We ran r2SCAN on MgCo2 intermetallic in Fd-3m (spins parallel) and found that its total magnetic moment per atom is 1.06 μB per atom.

We ran PBEsol on FeCo7 intermetallic in P-6m2 and found that its compression modulus is 235 GPa.

When BeCaNH in P3m1 is calculated with TASK, the conduction-band effective mass is 0.64 m₀.

We ran r2SCAN on Zn2Cd3Se3Te2 in Cm (-2.25% uniaxial strain along [100]) and found that its length of lattice vector a is 22.05 Å, its unit-cell edge length b is 4.322 Å, its c is 6.173 Å, its crystal density is 5.616 g cm⁻³, its average nearest-neighbor distance ⟨d_NN⟩ is 2.563 Å and its shortest center-to-vertex distance in the Se coordination polyhedron is 2.449 Å.

We ran SCAN on Sr2Pt3AuSn4 intermetallic in P-4m2 (remark: doubtful) and found that its DOS near E_F (about ±0.2 eV) is 0.381 states/eV per atom.

When C18H10F3NO6S4 in P-1 (at 2 GPa) is calculated with TM, the computed VBM–CBM gap is 1.02 eV.

When KSbSe2 in P4/mbm is calculated with AM05 (remark: doubtful: it includes the strain energy of another functional's geometry), the ΔH_f is -0.44 eV per atom.

When C11H15CuCl2N2O2 in P1 is calculated with HSE06+D3(BJ) (remark: doubtful), the conduction-band effective mass is 6.77 m₀.

When iron boride (FeB) in Cmcm (+1% uniaxial strain along [010]) is calculated with PBEsol (remark: doubtful), the length of lattice vector a is 2.833 Å. When FeB (Cmcm) is measured, a = 2.951, b = 7.564, c = 2.953 Å (powder, X-ray diffraction, on the paper's own axes).

When PbGeSeO6 in P312 (-1.5% uniaxial strain along [0001]) is calculated with PBEsol, the energy difference ΔE with respect to the unstrained lattice is 1.087 meV/atom and the uniaxial tensile stress (negative in compression) is -1.800 GPa.

We ran PBEsol+DMFT on Pt3VSe6Te2 in P3m1 (-1% uniaxial strain along [11-20]) and found that its highest long-lived on-site d-electron moment in the paramagnetic (PM) phase is 2.072 Bohr magnetons and its max. d-shell μ_inst is 2.497 Bohr magnetons.

When Ta6W5Nb in Immm is calculated with HSE06, the V/N is 16.9 Å3/atom.

When Rb4KNaBi2 intermetallic in P-6m2 is calculated with PET-OMAD-S (machine-learned potential), the elastic tensor component C44 is 5.79 GPa, the Poisson's ratio (Voigt–Reuss–Hill average) is 0.242, the v_L (polycrystal) is 2.274 km s⁻¹, the transverse acoustic velocity v_T in polycrystalline form is 1.327 km s⁻¹ and the Debye temperature Θ_D from the average sound velocity is 123.2 K.

When Mg5S2SeTe2 in C2/m is calculated with r2SCAN, the V/N is 21.6 Å3/atom.

When gold rhodium selenide (AuRhSe2) in P6_3/mmc is calculated with LAK, the conduction-band effective mass is 0.33 m₀.

When CrFeIr2 intermetallic in P2/m is calculated with OFR2 (remark: doubtful), the reflectance at 589 nm is 67.77 %, the 589 nm refractive index is 5.084, the k (589 nm) is 5.106, the 193 nm refractive index is 0.921 and the k (193 nm) is 2.471.

We ran LDA on MoTa2Se2Te4 in P3m1 and found that its DOS near E_F (about ±0.2 eV) is 0.748 states/eV per atom.

We ran PET-MAD-S 1.6 (machine-learned potential) on CdSiBr6 in R-3 and found that its ΔH_f is -0.84 eV per atom.

We ran HSE06+D3 on C38H22 in P2_1/c and found that its length of lattice vector a is 11.78 Å, its unit-cell edge length b is 5.894 Å, its c is 18.32 Å, its crystal density is 1.258 g cm⁻³, its average nearest-neighbor distance ⟨d_NN⟩ is 1.156 Å and its conventional unit-cell parameter β is 96.42 °. In experiments on it, a = 11.787, b = 5.957, c = 18.334 Å (single crystal, 173 K, single-crystal X-ray diffraction, on the paper's own axes).

We ran mTASK on MgPd4Ag4 intermetallic in I4/mmm (-3% biaxial strain in the (110) plane) and found that its DOS near E_F (about ±0.2 eV) is 0.296 states/eV per atom.

When Ga3AlNSb3 in R3m is calculated with r2SCAN, the V/N is 24.5 Å3/atom.

We ran LDA on Sr2SiO4 in I4/mmm and found that its computed min. direct gap is 4.475 eV.

When NiSnPd3Al intermetallic in P-6m2 is calculated with PET-OMat-S (machine-learned potential), the ΔH_f is -0.49 eV per atom.

When Al5In2P6As in R3m is calculated with r2SCAN+rVV10, the computed min. direct gap is 2.361 eV.